Q: What does r²SCAN+rVV10 give for BiTe in Pm, No. 6?
A: The volume is 34.5 Å³ per atom.
When BiTe (P-3m1) is measured, the volume is 33.94 Å³/atom (diffraction).

Q: What does DFT-r2SCAN give for BaCuGa in P2$_1$3, No. 198?
A: The volume is 25.6 Å³ per atom.

Task: estimate the r²SCAN+rVV10 result for Cd$_4$Li$_8$PbSn$_3$Te$_{16}$ in P$\bar{4}$m2, No. 115.
Answer: volume 32.5 Å³ per atom

Task: estimate the DFT-r2SCAN result for HfPtB in Pmmm.
Answer: volume 13.5 Å³ per atom

Q: What does r²SCAN+rVV10 give for ErKTe$_2$ in R$\bar{3}$m, No. 166?
A: The volume is 34.2 Å³ per atom.
When it is measured, the volume is 34.06 Å³/atom (diffraction).

Task: estimate the r²SCAN+rVV10 result for Cs3Ba2TaO6 in C2/m.
Answer: volume 20.0 Å³ per atom

Q: What does DFT-r2SCAN give for CsTa14W20Sb4 in P4/mmm?
A: The volume is 19.1 Å³ per atom.

Q: What does r²SCAN+rVV10 give for Ba6RuSb2 in Fm-3m?
A: The volume is 38.5 Å³ per atom.

Q: What does r²SCAN+rVV10 give for GeLa$_3$N in Cmcm, No. 63?
A: The volume is 26.9 Å³ per atom.

Task: estimate the DFT-r2SCAN result for IrO$_4$P in Cmcm, No. 63.
Answer: volume 10.9 Å³ per atom

Q: What does HSEsol give for monoclinic ordered Na₀.₅Li₀.₅Mg₁.₅Zn₁.₅Be₂ScSe₇ in Pm?
A: The volume is 20.5 Å³ per atom.

Q: What does DFT-r2SCAN give for Al$_7$Ru$_5$Zn in P4/nmm, No. 129?
A: The volume is 13.6 Å³ per atom.

Q: What does r²SCAN+D4 give for CuTe2 in P-3m1?
A: The volume is 23.3 Å³ per atom.

Task: estimate the rev-vdW-DF2 result for AsLiPtS$_2$ in P2$_1$, No. 4.
Answer: volume 20.8 Å³ per atom

Task: estimate the DFT-r2SCAN result for Gd2S3-type O$_3$Y$_2$.
Answer: volume 12.8 Å³ per atom
When O3Y2 (Ia-3) is measured, the volume is 14.90 Å³/atom (295 K, diffraction).

Task: estimate the HSE06+D3 result for CdNa$_2$Se$_4$Si in C2, No. 5.
Answer: volume 24.2 Å³ per atom

Task: estimate the rev-vdW-DF2 result for BiISe in Pnma, No. 62.
Answer: volume 32.9 Å³ per atom
As measured, it has a volume of 32.34 Å³/atom (293 K, diffraction).

Task: estimate the DFT-r2SCAN result for Hf$_{12}$O$_{23}$ in P1, No. 1.
Answer: volume 11.8 Å³ per atom

Task: estimate the r²SCAN+rVV10 result for Cs$_2$InPt$_2$ in Ibam, No. 72.
Answer: volume 35.0 Å³ per atom

Task: estimate the DFT-r2SCAN result for CuGa$_2$Si$_3$Th$_2$ in P3m1, No. 156.
Answer: volume 20.5 Å³ per atom

Q: What does r²SCAN+rVV10 give for LaOs$_2$Si in Cmcm, No. 63?
A: The volume is 19.2 Å³ per atom.

Task: estimate the DFT-r2SCAN result for Ir$_2$Ru$_2$V in C2/c, No. 15.
Answer: volume 13.7 Å³ per atom

Q: What does DFT-r2SCAN give for In$_5$LiRh$_6$ in P2/m, No. 10?
A: The volume is 16.0 Å³ per atom.

Task: estimate the DFT-r2SCAN result for ordered Mg$_{0.125}$Zn$_{0.875}$O in Cm, No. 8.
Answer: volume 11.8 Å³ per atom

Q: What does DFT-r2SCAN give for Ir2Ga2Al in I4/mmm?
A: The volume is 14.1 Å³ per atom.

Q: What does DFT-r2SCAN give for Al$_2$BeGaGeN$_5$ in Cmc2$_1$, No. 36?
A: The volume is 10.2 Å³ per atom.

Task: estimate the DFT-r2SCAN result for Pd$_4$Tc$_3$ in P6$_3$/m, No. 176.
Answer: volume 14.5 Å³ per atom

Task: estimate the r²SCAN+rVV10 result for In$_3$SSe$_3$ in P$\bar{3}$m1, No. 164.
Answer: volume 25.9 Å³ per atom

Task: estimate the DFT-r2SCAN result for Mn$_4$N$_8$Zn$_3$ in P3m1, No. 156.
Answer: volume 10.4 Å³ per atom

Task: estimate the r²SCAN+rVV10 result for SbSeBr in R3m.
Answer: volume 30.2 Å³ per atom

Task: estimate the HSEsol result for Be2B2O5 in P21.
Answer: volume 7.0 Å³ per atom

Q: What does DFT-r2SCAN give for F$_7$GaZr in Cmme, No. 67?
A: The volume is 11.9 Å³ per atom.